Calculations on ZnHgCdS3(11-20) in P3m1 (6.0 Å thick film) with DFT (PBE) (remark: doubtful: it includes the strain energy of another functional's geometry) yield an E_surf of 0.29 J m-2.
Calculations on the Nb_Mo defect in MoMnO4 in P2/c (1 out of 4) with DFT-LDA (remark: not the ground state; doubtful: the moment doesn't fit the electron count, so bands are partly filled on this k-mesh) yield a total magnetic moment per cell of 10.3 μB and a highest spin magnetic moment among all atomic sites of 2.135 μB.
With r2SCAN meta-GGA, we obtain for the Br_S defect (site 2 of 4) in MoWSe2S2 in P3m1 (1 out of 12) (remark: doubtful) a calculated widest DOS gap near the Fermi level E_F of 0.435 eV. In experiments on MoWSe2S2 (alloy, P63/mmc), the optical gap is 1.74 eV (nanostructure, UV-Vis absorbance).
Calculations on Ga3As2Sb in I-4m2 with DFT (PBE) (remark: doubtful: it includes the strain energy of another functional's geometry) yield a heat of formation of -0.25 eV/atom.
With DFT (PBE), we obtain for V2Mg2LiNaO8 in Amm2 an average high-frequency dielectric constant of 3.458 and a polarization-averaged long-wavelength refractive index of 1.860.
Calculations on Sn3SiO8 in C2/m with DFT (PBEsol) yield a compression modulus of 206 GPa.
With LAK, we obtain for cuprite-type Ag2O(111) (10.9 Å thick film) a valence band maximum below the vacuum level of 5.16 eV.
Calculations on Te2Se(100) in C2 (10.8 Å thick film) with LDA+SOC (remark: doubtful: it includes the strain energy of another functional's geometry) yield an E_surf of 0.31 J m-2.
With DFT (PBEsol), we obtain for TiZrCaPbO6 in I-4 (remark: doubtful: it includes the strain energy of another functional's geometry) an enthalpy of mixing ΔH_mix from the I-42m end members PbCaTi2O6 and PbCaZr2O6 of 4.445 meV/atom.
Calculations on Gd4Lu3ScO12 in P-1 with DFT (PBE) yield an atomic volume of 13.7 Å³ per atom.
With r2SCAN meta-GGA, we obtain for the I_Se defect in antifluorite Li2Se (1 out of 16) a substitution energy of 2.63 eV.
Calculations on TiGe2O6(001) in C2 (11.6 Å thick film) with DFT-LDA (remark: doubtful: it includes the strain energy of another functional's geometry) yield an E_surf of 0.75 J m-2.
With DFT (PBEsol), we obtain for TiIn2MgN4 in P-6m2 an orientationally averaged effective hole mass (harmonic average) of 0.381 mₑ, a Voigt–Reuss–Hill shear modulus of 50.58 GPa, a Young's modulus (Voigt–Reuss–Hill average) of 136.6 GPa, an elastic stiffness constant C11 of 239.4 GPa, an elastic stiffness constant C12 of 187.8 GPa and an elastic stiffness constant C13 of 92.28 GPa.
With rVV10, we obtain for WTaSSe3 in P3m1 an a-axis length of 3.394 angstrom and a c-axis lattice parameter of 12.80 angstrom.
Calculations on SnSi2Ge5 in P-42m with GFN1-xTB (tight binding) yield an electronic density of states near the Fermi level (within about 0.4 eV) of 0.073 states/eV per atom.
Calculations on TiCuNa2S4 in P-6m2 with AM05 yield an electronic density of states near the Fermi level (within about 0.4 eV) of 0.536 states/eV per atom.
Calculations on a sheet of WMoO6 in Pmc21 (2 layers) with DFT (PBE) (remark: doubtful) yield an electron affinity χ of 8.03 eV.
Calculations on Al3CuAg(11-20) in P3m1 (6.3 Å thick film) with DFT (PBEsol) yield an average nearest-neighbour interatomic distance of 2.541 angstrom, a slab thickness between the outermost nuclei of 4.641 angstrom and a shortest interatomic distance of 2.473 angstrom.
With PBE+D3, we obtain for ordered Sb2Te2.5Se0.5 in Pm (remark: doubtful: it includes the strain energy of another functional's geometry) a heat of formation of -0.39 eV/atom.
Calculations on NbTaHf2C4 in P2/m with DFT (PBE) yield an electronic density of states near the Fermi level (within about 0.4 eV) of 0.281 states/eV per atom.
With DFT (PBEsol), we obtain for ordered AuAl1.25Ga0.75 in P-43m an electronic density of states near the Fermi level (within about 0.4 eV) of 0.309 states/eV per atom and an enthalpy of mixing ΔH_mix from the Fm-3m end members AuGa2 and AuAl2 of 3.475 meV/atom.
With DFT-LDA, we obtain for Al2NiRh(110) in P4/mmm (8.4 Å thick film) (remark: doubtful: it includes the strain energy of another functional's geometry) an E_surf of 1.99 J m-2.
With AM05, we obtain for As substituting for P in hexagonal Li3P in P63/mmc (under +2% of biaxial strain in the (0001) plane, 1 in 18) (remark: doubtful: it includes the strain energy of another functional's geometry) a substitution energy of -0.09 eV.
Calculations on ferroelectric NaNO2(010) (13.5 Å thick film) with BLYP yield a calculated VBM–CBM gap of 1.92 eV. In experiments on bulk NaNO2 (Imm2), the optical gap is 3.14 eV (293 K).
Calculations on a neutral O interstitial in PtPdSi in I-4m2 (under +3% of biaxial strain in the (001) plane, 24-atom cell) with DFT (PBEsol) yield a largest displacement of a host atom of 0.244 angstrom.
With PBE+D3(BJ)+SOC, we obtain for GaIn2AlP3As in Cm (remark: doubtful: it includes the strain energy of another functional's geometry) an enthalpy of mixing ΔH_mix from the Cm end members In3GaP3As and Al3GaP3As of -1.355 meV/atom.
With DFT (PBEsol), we obtain for SnSi2(100) in I4/mmm (8.3 Å thick film) an average nearest-neighbour interatomic distance of 2.631 angstrom, a slab thickness between the outermost nuclei of 6.676 angstrom and a shortest interatomic distance of 2.422 angstrom.
Calculations on a (001) film of ScAu2 (about 13 Å thick) with DFT (PBE) yield an electronic density of states near the Fermi level (within about 0.2 eV) of 0.661 states/eV per atom.
Calculations on HgMnSeTe(11-20) in P3m1 (8.8 Å thick film) with DFT (PBEsol) (remark: not the ground state) yield an E_surf of 0.25 J m-2.
With PET-OMat-S (machine-learned potential), we obtain for the As_Se defect in trigonal Se in P3121 (1 out of 27) a substitution energy of 0.22 eV.
With HSE06@PBE, we obtain for MgZnSnGeO6 in R3 a calculated VBM–CBM gap of 4.16 eV.
Calculations on ordered Cd0.5Zn0.5Se(010) in Pmc21 (21.6 Å thick film) with HSE06@PBE yield a calculated VBM–CBM gap of 1.94 eV. In experiments on bulk Cd0.5Zn0.5Se (alloy, F-43m), the band gap is 2.1 eV (experimental value quoted from Adachi's 2009 compilation).